Calculations on cubic FeF$_3$ (space group Pm$\bar{3}$m) with r²SCAN+U yield a relative change in magnetic moment per unit volumetric strain, (dM/M)/(dV/V) of 0.07 and a bulk modulus of 115 GPa. Experimentally, FeF3 (R-3c) has a bulk modulus of 12 GPa (powder, high-pressure energy-dispersive X-ray diffraction).
With DFT-r2SCAN, we obtain for tetragonal La$_3$Ag (space group P4/mmm) a relative change in magnetic moment per unit volumetric strain, (dM/M)/(dV/V) of 6.79 and a bulk modulus of 28.1 GPa.